Simulation summary

K2SnH6 (P-3m1, No. 164) was studied in PBEsol, where its bulk modulus equals 20 GPa. Within rVV10, Ca3Mn2O5 (Immm, No. 71) (remark: doubtful: it includes the strain energy of another functional's geometry) is found to have an energy of formation of -2.58 eV/atom. La2TeH4 (R-3m) was studied in PBEsol, where its theoretical band gap equals 1.78 eV. Within LDA, Bi2STeCl2 (P3m1) (remark: doubtful) is found to have a mean electronic relative permittivity of 9.348 and a long-wavelength refractive index (mean over directions) of 3.057. LiFe2IO6 (R3, No. 146) was studied in SevenNet-0 (machine-learned potential), where its bulk modulus equals 62 GPa. Within r2SCAN, LaAuSe2 (Pnnm) is found to have a volume of 28.7 Å³/atom. Within DSH, Mg3Hg2ZnS6 (P3m1, No. 156) is found to have a theoretical band gap of 2.17 eV. Within TASK, HgGaAlTe3Se (P1) is found to have a hole mass (harmonic mean over directions) of 0.331 m_e. Within r2SCAN, Pd5Ag3 (Cmmm, No. 65) (+1.6% uniaxial deformation along [010]) is found to have a lattice constant a of 7.820 Å, a lattice constant b of 8.217 Å, a lattice constant c of 3.927 Å, a density of 11.26 g/cm³, a mean distance to the nearest neighbour of 2.770 Å and a shortest distance from Ag to its first shell of neighbours of 2.765 Å. Within r2SCAN+D3(BJ), K3NaCu2As2 (Pm) is found to have a hole mass (harmonic mean over directions) of 1.627 m_e and an energy of mixing from Na2CuAs and K2CuAs in the Cmcm structure of 18.89 meV/atom. Within PBEsol, AlB2-type ZrB2 (P6/mmm) (-0.5% biaxial strain in the (10-10) plane) is found to have a density of states within about 0.2 eV of the Fermi level of 0.102 states/eV per atom, an energy relative to the unstrained cell of 0.991 meV/atom and a mean in-plane stress, positive in tension of -3.185 GPa. Within r2SCAN, TiAl3-type VPd3 (biaxially strained by -1% in the (001) plane) is found to have a density of states within about 0.2 eV of the Fermi level of 0.759 states/eV per atom, a mean Fermi velocity of 3.552 10⁵ m/s, a spin polarisation near the Fermi level of 42.43 %, a largest spin moment on one atom of 1.338 μB, an energy relative to the unstrained cell of 1.845 meV/atom and a mean in-plane stress, positive in tension of -2.102 GPa. V2Mn3Al (P4/mmm, No. 123) was studied in r2SCAN (remark: doubtful; without LO-TO splitting), where its top optical phonon equals 311 cm-1. Ga3AlN2Sb2 (Cmm2, No. 35) was studied in r2SCAN, where its density equals 5.680 g/cm³, its mean distance to the nearest neighbour equals 2.140 Å, its lattice constant a equals 6.574 Å, its lattice constant b equals 8.000 Å, its lattice constant c equals 5.644 Å and its mean distance from Sb to its 4 nearest neighbours equals 2.682 Å. Within PET-OMAD-S+D3(BJ) (machine-learned potential), Ca5Se4Te (I4/m, No. 87) (biaxially strained by -3% in the (001) plane) is found to have an energy relative to the unstrained cell of 22.36 meV/atom and a mean in-plane stress, positive in tension of -5.154 GPa. Within B1WC, β-cristobalite AlPO4 is found to have a theoretical band gap of 7.19 eV. Measurements on AlPO4 (phase not stated) find an optical gap of 8.1 eV. Within rVV10, TePI (P3m1, No. 156) is found to have a hole mass (harmonic mean over directions) of 0.350 m_e, a shear modulus (Hill average) of 17.38 GPa, a Young's modulus (Hill average) of 43.79 GPa, an elastic constant C11 of 73.26 GPa and an elastic constant C12 of 20.30 GPa. Within r2SCAN, In2S3 (C2/m) (+2% biaxial strain in the (001) plane) is found to have a volume of 23.9 Å³/atom. As measured, unstrained In2S3 (R-3c) has a volume of 21.83 Å³/atom (diffraction). Within WC, Ag2TlBSe4 (I-4) is found to have a theoretical band gap of 0.00 eV. In3P2Sb (Imm2, No. 44) was studied in PBEsol, where its elastic Debye temperature equals 251.1 K. Within PBEsol, Cd3HgZn2Se6 (P3m1, No. 156) is found to have a shear modulus (Hill average) of 17.84 GPa, a Young's modulus (Hill average) of 48.27 GPa, an elastic constant C11 of 77.43 GPa, an elastic constant C12 of 43.80 GPa and an elastic constant C13 of 38.54 GPa. CsRbCa2Sb2 (P4mm) was studied in BLYP (remark: without LO-TO splitting), where its top optical phonon equals 175 cm-1. Within optB88-vdW, Ge5Pb3C6 (Cm, No. 8) is found to have a density of states within about 0.4 eV of the Fermi level of 0.255 states/eV per atom. Within N12, CuIrS2 (P21/m) (remark: doubtful) is found to have a volume of 18.0 Å³/atom. Within WC, MgCd2S2Se (I-4m2, No. 119) (constrained to the MgZn2S2Se lattice) is found to have a theoretical band gap of 1.85 eV. Cu3Sc2AlO6 (C2/m, No. 12) was studied in r2SCAN, where its energy of formation equals -2.49 eV/atom. Hf2TiCoV4Ge4 (Amm2) (at 5 GPa) was studied in PBEsol, where its theoretical band gap equals 0.00 eV. Ga3P2Sb (I-4m2, No. 119) (biaxially strained by +1.6% in the (001) plane) was studied in PBEsol, where its volume equals 23.0 Å³/atom. Within SevenNet-0 (machine-learned potential), Pb6ZnSe7 (I4/mmm, No. 139) is found to have an energy of formation of -0.53 eV/atom. Within HSE06, HfCuIn (P6_3mc, No. 186) is found to have an energy of formation of -0.21 eV/atom. LaMg2Zn2 (I4/mmm, No. 139) (constrained to the SrMg2Zn2 lattice) was studied in PBEsol, where its density of states within about 0.2 eV of the Fermi level equals 0.895 states/eV per atom, its Drude plasma energy (mean over directions) equals 4.651 eV, its Drude plasma energy (in the basal plane) equals 4.894 eV, its Drude plasma energy (along c) equals 4.123 eV, its resistivity times mean free path, ρλ (mean over directions) equals 11.23 10⁻¹⁶ Ω m² and its resistivity times mean free path, ρλ (in the basal plane) equals 10.04 10⁻¹⁶ Ω m². Sn2Si2CGe3 (Amm2, No. 38) was studied in r2SCAN, where its density equals 4.972 g/cm³, its mean distance to the nearest neighbour equals 2.293 Å, its lattice constant a equals 3.901 Å, its lattice constant b equals 7.935 Å, its lattice constant c equals 11.30 Å and its mean distance from Si to its nearest neighbour equals 2.334 Å.